SevenNet-l3i5 (machine-learned potential) predicts that La2FeAlO6 (space group R-3, rhombohedral) has a lowest ω_opt(Γ) (< 0 if imaginary) of 39.76 1/cm.
PBE predicts that CdZnSSe (space group Pmm2, orthorhombic) ((010) biaxial strain, ε = +1%) has a longest Se bond length in the first coordination shell of 2.665 Å and a strain perpendicular to the (010) plane of -0.806 %.
PBEsol gives rutile SnO2 (space group P42/mnm) (-1.5% uniaxial strain along [001]) a lowest ω_opt(Γ) (< 0 if imaginary) of 99.80 1/cm.
Experimentally, SiO2 (P42/mnm) at ambient pressure has a volume of 7.79 Å³/atom (diffraction). PET-OMAD-S (machine-learned potential) predicts that stishovite (silica) (under 4 GPa) has a cell volume per atom of 7.8 Å³ per atom.
HSE06 predicts that PbGe3Se4 (space group Cm, monoclinic) ((010) biaxial strain, ε = -1%) has a calculated smallest direct gap of 0.524 eV.
GFN1-xTB (tight binding) predicts that Ga5InAs6 (space group P3m1, trigonal) (remark: without LO-TO splitting) has a highest-frequency Γ mode without LO–TO splitting of 256 1/cm.
rev-vdW-DF2 predicts that SnSiC2 (space group P-6m2) has a cell volume per atom of 17.7 Å³ per atom.
Experiment gives unstrained MnBr2 (trigonal, P-3m1) an ordered moment of 5 μB (for Mn, 1.35 K). r2SCAN+rVV10 gives MnBr2 (space group C2/m) (+1.6% biaxial strain in the (001) plane, other dimensions held) a maximum spin magnetic moment on a single atom of 4.511 μ_B, a ΔE vs. the undeformed cell of 3.208 meV per atom and a ⟨σ∥⟩ (tension positive) of 1.176 GPa.